Calculations on orthorhombic Nb3Ta2W3 (Immm) with SOGGA yield a density of states within about 0.2 eV of the Fermi level of 0.831 states/eV per atom.
With DFT-PBEsol, we obtain for hexagonal TiFeIr6 (P-6m2) (remark: not the ground state) a density of states within about 0.2 eV of the Fermi level of 0.790 states/eV per atom, a spin polarisation near the Fermi level of 31.40 %, a shear modulus (Hill average) of 165.8 GPa, a Young's modulus (Hill average) of 422.6 GPa, an elastic constant C11 of 561.1 GPa and an elastic constant C12 of 178.8 GPa.
Calculations on tetragonal MoAu4 (I4/m) with DFT (r2SCAN) yield an energy of formation of 0.30 eV per atom.
With hybrid DFT (HSE06), we obtain for 36H-carborundum (under +4.5% shear between [0001] and [11-20]) a mean distance to the nearest neighbour of 1.869 Å, a shortest distance from C to its first shell of neighbours of 1.869 Å and a longest distance from C to its first shell of neighbours of 1.899 Å.
With TASK, we obtain for orthorhombic Pb2Ge2SSe3 (Cmmm) (remark: doubtful: the gap is so narrow that the bands may be inverted) a hole mass (harmonic mean over directions) of 0.112 m_e.
With PET-OMat-S (machine-learned potential), we obtain for B-type Sc2O3 (C2/m) (at 3 GPa) a volume of 11.2 Å³ per atom. In experiments on Sc2O3 (Ia-3) at ambient pressure, the volume is 11.92 Å³/atom (diffraction).
With M05-2X, we obtain for monoclinic MgAgInTe3 (Cm) (at the lattice parameters of MgAgGaTe3) a theoretical smallest direct gap of 3.905 eV.
Calculations on orthorhombic GdY3Cu2O8 (Amm2) (uniaxial [010] strain of +2%) with DFT-PBEsol yield a lattice constant a of 5.391 Å, a lattice constant b of 5.526 Å, a lattice constant c of 11.58 Å, a density of 6.538 g/cm³, a mean distance to the nearest neighbour of 2.105 Å and a shortest distance from O to its first shell of neighbours of 1.929 Å.
Calculations on monoclinic benzene (C6H6) (P21/c) (at 1 GPa) with r²SCAN+D3(BJ) yield a lowest optical phonon at the zone centre (negative if imaginary) of 49.63 cm⁻¹.
With hybrid DFT (HSE06), we obtain for Mg2SnSi2O8 (C2/m) a volume of 10.1 Å³ per atom.
Calculations on MgCo2Sn (P4/mmm) with DFT (LDA) yield a lowest optical phonon at the zone centre (negative if imaginary) of 136.3 cm⁻¹.
With hybrid DFT (HSE06), we obtain for rhombohedral Pb2MgSn2Te5 (R-3m) a theoretical band gap of 0.68 eV.
With DFT-PBEsol, we obtain for hexagonal Ba2PtNiSb2 (P-6m2) a density of 7.606 g/cm³, a mean distance to the nearest neighbour of 2.898 Å, a lattice constant a of 4.465 Å, a lattice constant c of 9.760 Å and a mean distance from the Pt site to its 3 nearest neighbours of 2.578 Å.
Calculations on Cs2KHTe2O8 (C2/m) with DFT (r2SCAN) yield a mean electron mass of 0.62 electron masses.
Calculations on tetragonal ScRhPtSn (I-4m2) (+4.5% isotropic strain within the (110) plane) with PET-OMAD-S (machine-learned potential) yield a volume of 17.6 Å³ per atom.
Calculations on BaRhO6Br (P312) with B1WC yield a theoretical band gap of 1.83 eV.